DFT (PBE) run on In3AlN4 (Pc) finished: electron effective mass = 0.08 m0
MACE-MPA-0 (machine-learned potential) run on orthorhombic AuCuInZr2 (Cmmm, no. 65) finished: lowest optical phonon frequency at Γ (imaginary shown as negative) = 58.56 1/cm
DFT (PBE) run on monoclinic CO6SiTi (P2, no. 3) finished: E_f = -2.20 eV/atom
DFT (PBE) run on trigonal As2Cd3I2Mn (P3m1, no. 156), uniaxial strain ε = +1% along [1-100] finished: largest single-site spin moment (m_max) = 4.858 μB
revPBE run on trigonal ordered Mg0.25Zn0.75S0.5Se0.5 (P3m1, no. 156) finished: calculated Eg = 1.58 eV
EAM (force field) run on monoclinic Mo2TaW (P2/m, no. 10), (001) plane strained biaxially by -1% finished: E_strain = 4.573 meV atom⁻¹, avg. in-plane stress (+ = tension) = -4.558 GPa
EAM (force field) run on fcc cobalt finished: modulus of rigidity (Hill average) = 59.92 GPa, Young's modulus E in the Hill approximation = 161.4 GPa, elastic tensor component C11 = 213.5 GPa, elastic tensor component C12 = 157.4 GPa, elastic tensor component C44 = 99.09 GPa [lab value: Young's modulus 199.7 GPa (β (fcc), 298 K), C11 225 GPa (298 K), C12 160 GPa (298 K), C44 92 GPa (298 K); Co (P63/mmc): shear modulus 75 GPa]
SevenNet-l3i5 (machine-learned potential) run on NbVW2 (Cm) finished: volume per atom = 15.9 Å³ per atom